zinc-blende niobium nitride
functional: DFT (PBEsol)
density of states within about 0.2 eV of the Fermi level: 0.679 states/eV per atom
mean Fermi velocity: 3.736 10⁵ m/s
energy relative to the wurtzite structure: 45.90 meV/atom

zinc telluride (ZnTe) (space group F-43m, #216), biaxially strained by -0.5% in the (001) plane
functional: DFT (PBE)
remark: doubtful
static dielectric constant: 11.9
expt.: unstrained ZnTe (F-43m): static permittivity = 10.1 (300 K)

Mg3S2Se (space group P-3m1), +2% biaxial strain in the (11-20) plane
functional: PET-MAD-S 1.6 (machine-learned potential)
energy relative to the unstrained cell: 7.242 meV/atom
mean in-plane stress, positive in tension: 3.040 GPa

SrPd2As2 (space group I4/mmm, #139)
functional: PET-OMAD-S (machine-learned potential)
volume: 19.5 Å³ per atom

Co3PdB2 (space group Fmm2, #42), uniaxially strained by +3% along [001]
functional: DFT (PBEsol)
longest distance from Co to its first shell of neighbours: 2.744 Å
mean transverse strain: -1.102 %

yttrium(III) selenide (Y2Se3), nanosheet
functional: DFT (PBE)
lattice constant a: 4.151 Å
mean distance to the nearest neighbour: 2.815 Å
height between the outermost atoms: 6.482 Å

wurtzite gallium arsenide, +2% (10-10) biaxial strain, out-of-plane dimension fixed
functional: Tersoff (force field)
energy relative to the unstrained cell: 9.342 meV/atom
mean in-plane stress, positive in tension: 3.146 GPa

ordered Al0.5Sc0.25In0.25N (space group R3m, #160)
functional: DFT (PBEsol)
electron effective mass: 0.55 electron masses

HfTi3O8 (space group Imm2)
functional: DFT (r2SCAN)
remark: doubtful: it includes the strain energy of another functional's geometry
energy relative to the Cmmm order: -0.272 meV/atom

hexagonal manganese antimonide
functional: MACE-MPA-0 (machine-learned potential)
volume: 20.2 Å³ per atom
expt.: volume = 21.26 Å³/atom (diffraction)

TaSbO5 (space group Amm2, #38), uniaxially strained by -0.8% along [010]
functional: SevenNet-l3i5 (machine-learned potential)
volume: 14.1 Å³ per atom

ordered Mg0.5Zn0.5O (space group R-3m, #166)
functional: rigid-ion Morse (force field)
energy relative to the Cm structure: -95.27 meV/atom

AuAgIn3 (space group C2, #5)
functional: DFT (r2SCAN)
mean distance from the In site to its first shell of neighbours: 2.931 Å

ordered Sn0.25Ge0.375Si0.375 (space group Cm, #8)
functional: DFT (PBEsol)
lattice constant a: 13.52 Å
lattice constant b: 4.095 Å
lattice constant c: 7.128 Å
density: 4.609 g/cm³
mean distance to the nearest neighbour: 2.446 Å
β of the conventional cell: 99.84 °

Zr4WC5 (space group R-3m), +2.4% uniaxial strain along [0001]
functional: DFT (PBEsol)
mean transverse strain: -0.584 %

NaBiO2 (space group P4mm, #99)
functional: PBE+D3(BJ)
density: 7.226 g/cm³
mean distance to the nearest neighbour: 2.252 Å
lattice constant a: 4.126 Å
lattice constant c: 3.563 Å
mean distance from the Na site to its 4 nearest neighbours: 2.294 Å